Calculated properties

Formula  Symmetry  Case  measured  Theory  Remark  Result
CaC2-type BaO2  -  [110] axis strained uniaxially by -1.5%  -  r²SCAN  -  average electron effective mass 0.57 m0
ordered In0.5Ga1.5O3  No. 155  -  In0.5Ga1.5O3 (alloy, monoclinic beta-Ga2O3 type (dominant), C2/m): band gap 4.55 eV (film)  HSE06@PBE  -  calculated band gap 3.40 eV
TaReS2Te2  No. 156  (0001) biaxial strain, ε = +0.75%  -  PBE+D3(BJ)  -  unit cell dimension a 3.420 angstrom; lattice parameter c 12.46 angstrom; mass per unit volume 9.031 g/cm^3; mean NN distance 2.536 angstrom; shortest bond length from Ta to its first coordination sphere 2.468 angstrom; maximum first-shell bond length around tantalum 2.773 angstrom
Zr3Mn2Ga6  No. 59  -  -  PBE  -  maximum site-projected spin moment 2.330 Bohr magnetons
Pb3HfTi2O9  Cmmm  at 6 GPa  -  r²SCAN  -  hole effective mass (harmonic mean over directions) 0.472 m0
WReS4  No. 187  -  -  rev-vdW-DF2  -  average volume per atom 17.8 Å^3/atom
Ru5Si3  No. 55  (001) biaxial strain, ε = +0.8%  -  PBEsol  doubtful: the average over energy may be far from the value at the Fermi level itself, and can even change the other way  mean density of states in a window of roughly ±0.4 eV centred on E_F 0.733 states/eV per atom
AuTlO2  No. 194  -  -  PBEsol  doubtful: it includes the strain energy of another functional's geometry  ΔE_f -0.40 eV per atom